{"compound": "orthorhombic InGa3NP2As", "space_group": "Pmm2", "system": "+3% (001) biaxial strain", "method": "SCAN", "theoretical bandgap energy [eV]": 0.26}
{"compound": "tetragonal PdCl4", "space_group": "I41md", "method": "r²SCAN", "density of states N(E) averaged over approximately EF ± 0.2 eV [states/eV per atom]": 0.674}
{"compound": "anti-CdI2-type Ti2O", "space_group": "P-3m1", "method": "BEEF-vdW", "softest optical mode frequency at q = 0 (negative if unstable) [cm⁻¹]": 157.5}
{"compound": "V2Ru3Zn", "space_group": "P4/mmm", "method": "HSE", "modulus of rigidity (Hill average) [GPa]": 129.5, "isotropic Young's modulus in the Voigt–Reuss–Hill (VRH) scheme [GPa]": 329.9, "elastic constant C11 [GPa]": 435.9, "elastic constant C12 [GPa]": 176.1, "elastic constant C13 [GPa]": 153.6, "elastic constant C33 [GPa]": 362.1}
{"compound": "rhombohedral CdZn3SnO6", "space_group": "R3m", "method": "GGA-PBEsol", "modulus of rigidity (Hill average) [GPa]": 32.52, "isotropic Young's modulus in the Voigt–Reuss–Hill (VRH) scheme [GPa]": 90.47, "elastic constant C11 [GPa]": 190.3, "elastic constant C12 [GPa]": 130.7, "elastic constant C13 [GPa]": 103.8, "elastic constant C33 [GPa]": 188.0}
{"compound": "orthorhombic Ti6N", "space_group": "Cmmm", "method": "HSE12", "density of states N(E) averaged over approximately EF ± 0.2 eV [states/eV per atom]": 0.261, "modulus of rigidity (Hill average) [GPa]": 107.7, "isotropic Young's modulus in the Voigt–Reuss–Hill (VRH) scheme [GPa]": 260.0, "polycrystalline Poisson's ratio ν (Hill average)": 0.207, "vL (polycrystal) [km s⁻¹]": 7.817, "polycrystalline transverse sound velocity [km s⁻¹]": 4.751}
{"compound": "rhombohedral PbOsF6", "space_group": "R-3", "method": "GGA-PBEsol", "softest optical mode frequency at q = 0 (negative if unstable) [cm⁻¹]": 82.33}
{"compound": "rhombohedral Cs4BeAs2", "space_group": "R-3m", "method": "SevenNet-l3i5 (machine-learned potential)", "cell volume per atom [A^3/atom]": 45.9}
{"compound": "tetragonal AuPd2In", "space_group": "P4/mmm", "method": "r²SCAN", "bulk resistivity at room temperature [uOhm cm]": 10.3}
{"compound": "La2TaNbO8", "space_group": "Cm", "method": "DFT-LDA", "remark": "doubtful: it includes the strain energy of another functional's geometry", "ΔEf [eV/atom]": -3.57}
{"compound": "monoclinic Sb3ScSe2S2Te2", "space_group": "Cm", "method": "DFT-LDA", "remark": "doubtful: it includes the strain energy of another functional's geometry", "ΔEf [eV/atom]": -0.61}
{"compound": "cubic Mg3Cd5C4", "space_group": "P-43m", "method": "r²SCAN", "highest zone-center phonon frequency of the computed cell [cm⁻¹]": 472.4}
{"compound": "tetragonal Fe3GaAl2", "space_group": "P4/mmm", "system": "-2.4% (001) biaxial strain", "method": "PET-OMat-S (machine-learned potential)", "remark": "without LO-TO splitting", "ω_max(Γ) [cm⁻¹]": 337}
{"compound": "monoclinic PbSnSSe", "space_group": "Cm", "method": "r²SCAN", "compression modulus [GPa]": 24}
{"compound": "rhombohedral Rb2InBiI6", "space_group": "R-3", "system": "-3.6% (11-20) biaxial strain", "method": "GGA-PBEsol", "cell volume per atom [A^3/atom]": 44.7}
{"compound": "rhombohedral Y2Ru3Cu", "space_group": "R-3m", "method": "MACE-MPA-0 (machine-learned potential)", "compression modulus [GPa]": 143}
{"compound": "tetragonal MgLaSn", "space_group": "I4/mmm", "method": "PBEsol+SOC", "density of states N(E) averaged over approximately EF ± 0.2 eV [states/eV per atom]": 0.537}
{"compound": "cubic GaNbO4", "space_group": "F-43m", "method": "GGA-PBEsol", "cell volume per atom [A^3/atom]": 25.0, "measured": "GaNbO4 (C2): volume = 12.59 Å³/atom (diffraction)"}
{"compound": "AgCuAl2Se4", "space_group": "I-4", "method": "LC-ωPBE", "softest optical mode frequency at q = 0 (negative if unstable) [cm⁻¹]": 48.09}
{"compound": "ScPd5As", "space_group": "P4/mmm", "method": "r²SCAN", "theoretical bandgap energy [eV]": 0.00}
{"compound": "Al5P3Sb2", "space_group": "R3m", "method": "r²SCAN+D4", "theoretical bandgap energy [eV]": 0.44}
{"compound": "rhombohedral WAu5", "space_group": "R32", "method": "SevenNet-0 (machine-learned potential)", "remark": "without LO-TO splitting", "ω_max(Γ) [cm⁻¹]": 133}
{"compound": "MgLuZn", "space_group": "P-62m", "method": "GGA-PBEsol", "D_calc [g/cc]": 7.049, "mean NN distance [Å]": 2.828, "cell length a [Å]": 7.257, "c lattice constant [Å]": 4.101, "⟨dNN⟩ (Lu site, 15-fold coordination) [Å]": 3.323}
{"compound": "monoclinic Mo3WO12", "space_group": "Cm", "system": "-2.4% (001) biaxial strain", "method": "r²SCAN", "total energy per atom referenced to zero strain [meV per atom]": 9.855, "average of the two in-plane principal stresses (tension taken as positive) [GPa]": -5.065}